Computed values

La2Si2O7 (space group C2/m) by SevenNet-l3i5+D3(BJ) (machine-learned potential) -> cell volume per atom 14.7 Å³ per atom; vs experiment: La2Si2O7 (P-1): volume = 13.17 Å³/atom (diffraction)
Sc5Rh6Ga (space group Immm), (001) surface, 13.3 Å film by DFT-r2SCAN -> density of states N(E) averaged over approximately E_F ± 0.2 eV 0.571 states/eV per atom
L12 FePt3 (space group Pm-3m, #221), point defect Pb_{Pt}, 1 in 24 by OFR2 (remark: not the ground state) -> density of states N(E) averaged over approximately E_F ± 0.4 eV 0.928 states/eV per atom, spin polarisation in the vicinity of the Fermi level -36.26 %, total magnetic moment per cell 33.8 Bohr magnetons, largest atomic spin magnetic moment 3.328 Bohr magnetons
Y6VO12 (space group R-3, #148), point defect Li_{i}^{×}, 38-atom cell, from the pure elements by DFT (LDA) (remark: doubtful: it includes the strain energy of another functional's geometry) -> formation enthalpy -3.52 eV
AlSiO3 (space group P-31m, #162), (10-10)-oriented surface, 4.1 Å film by DFT-r2SCAN -> EA 2.21 eV
Hf2PtAl2 (space group P4/mbm, #127), point defect Ga_{Al}, 1 in 16 by MACE-MPA-0 (machine-learned potential) -> energy of substitution -0.28 eV
BiInTe3 (space group P21/m, #11) by r2SCAN+D3(BJ) -> computed energy gap 0.48 eV
WMoGe4 (space group Cmmm), (010) surface, 8.2 Å film by DFT-r2SCAN -> average nearest-neighbor distance 2.646 angstrom, distance between the top and bottom atomic planes of the slab 6.713 angstrom, shortest interatomic contact 2.630 angstrom